Within DFT-HSE06, chalcopyrite CuGaTe$_2$ ([100] axis strained uniaxially by +3%) is found to have a theoretical smallest direct gap of 1.255 eV, a harmonic average of the effective mass of holes over crystal directions of 0.210 m_e, an E(ε) − E(0) of 3.747 meV/atom and an applied uniaxial stress (σ > 0 for tension) of 1.480 GPa. Measurements on CuGaTe2 (I-42d) find a hole mass of 0.65 m_e (powder, doped, 300 K, density-of-states mass from measured Seebeck and Hall data). Measurements on unstrained CuGaTe2 (I-42d) find a band gap of 1.2 eV.
Rh8Ni [I4/mmm] was studied in SevenNet-l3i5 (machine-learned potential), where its incompressibility equals 275 GPa.
Al2 As1 Ga2 N3 [P3m1] ([0001] axis strained uniaxially by -1.2%) was studied in DFT-r2SCAN, where its mean atomic volume equals 13.3 Å³ per atom.
Within MACE-MPA-0 (machine-learned potential), La1 S2 Tl1 [R-3m] (keeping the LaTlSe$_2$ lattice) is found to have an incompressibility of 26 GPa.
Al2 Ba1 O6 Zr1 [R32] was studied in rigid-ion Morse (force field), where its mean atomic volume equals 10.9 Å³ per atom.
Within WC, CaSc2FeO6 [R-3] is found to have an average DOS within approximately ±0.2 eV of the Fermi level of 0.563 states/eV per atom, a spin polarisation of the electronic states near the Fermi level of -100 % and a maximum site-projected spin moment of 1.627 Bohr magnetons.
Within DFT-HSE06, rocksalt PbTe [Fm-3m] (+1.2% [110]/[001] shear strain) is found to have a theoretical band gap of 1.09 eV. Experiment gives unstrained PbTe (cubic, Fm-3m) a band gap of 0.31 eV (298 K).
Within DFT-PBEsol, Hg2ZnTe3 [I4/mmm] is found to have a mean atomic volume of 25.7 Å³ per atom.
Within DFT-r2SCAN, Ti2FePd9 [P4/mmm] (+1.5% shear strain between [001] and [100]) is found to have an average DOS within approximately ±0.4 eV of the Fermi level of 0.476 states/eV per atom, a spin polarisation of the electronic states near the Fermi level of -19.12 % and a maximum site-projected spin moment of 3.568 Bohr magnetons.
ordered PbSn$_{0.5}$Si$_{0.5}$P$_2$ [I-4] was studied in DFT (LDA) (remark: doubtful: it relaxed to a cell whose proportions differ from the given one's by over 8%; without LO-TO splitting), where its top zone-centre optical mode equals 479 1/cm.
Within MACE-MPA-0 (machine-learned potential), Cd1 Mn2 S1 Se2 [Imm2] (remark: not the ground state; without LO-TO splitting) is found to have a top zone-centre optical mode of 270 1/cm.
Within BEEF-vdW, Ag1 Cu1 S6 [C2/m] is found to have an average DOS within approximately ±0.2 eV of the Fermi level of 0.349 states/eV per atom.
Au2 Cu1 Sb1 [P4/mmm] was studied in MS0, where its mean atomic volume equals 17.5 Å³ per atom.
Within DFT-r2SCAN, Al1 Ir1 Ta1 Tc1 [F-43m] is found to have a lattice parameter a of 6.201 angstrom, a calculated density of 13.88 g/cm^3 and an average nearest-neighbor distance ⟨d$_{NN}$⟩ of 2.685 angstrom.
Within DFT-PBEsol, Al3 C5 W2 [R-3m] is found to have a ΔE$_f$ of 0.24 eV/atom.
Within DFT (LDA), O3 Pt1 Sr1 [P6$_3$22] (keeping the CaPtO$_3$ lattice) is found to have a harmonic average of the effective mass of holes over crystal directions of 1.845 m_e.
C$_{14}$H$_{18}$Au$_2$Cl$_4$N$_2$ [C2/m] (under biaxial strain of +1.5% in the (001) plane) was studied in DD-RSH-CAM, where its theoretical band gap equals 4.05 eV.
Within DFT-PBEsol, CuInSn [P4mm] (at 2 GPa) is found to have a ΔV/V$_0$ of -2.817 %.
Os1 Ta5 [P4/mmm] was studied in DFT-PBEsol (remark: without LO-TO splitting), where its top zone-centre optical mode equals 192 1/cm.
Within SOGGA, ordered Zn$_{0.2}$Hg$_{0.8}$Se$_{0.4}$Te$_{0.6}$ [I-4m2] (under biaxial strain of +0.5% in the (001) plane) is found to have a mean atomic volume of 30.6 Å³ per atom.
Within r2SCAN+rVV10, Cu1 O1 [Cmce] (+2.25% [010]/[100] shear strain) is found to have an average nearest-neighbor distance ⟨d$_{NN}$⟩ of 1.962 angstrom, a distance from oxygen to the closest atom in its first coordination shell of 1.962 angstrom and a d$_{max}$ from O to its first coordination shell of 1.966 angstrom.
Within optB88-vdW, Se1 Sn1 Te1 [P2$_1$/m] is found to have an average DOS within approximately ±0.2 eV of the Fermi level of 0.167 states/eV per atom.
Within DFT-HSE06, Ca1 H6 Mg1 Sr1 [P3m1] is found to have a mean atomic volume of 11.2 Å³ per atom.
Within PET-OMat-S (machine-learned potential), Fe3Al4 [C2/m] (remark: doubtful: it relaxed to a cell whose proportions differ from the given one's by over 8%) is found to have an incompressibility of 124 GPa.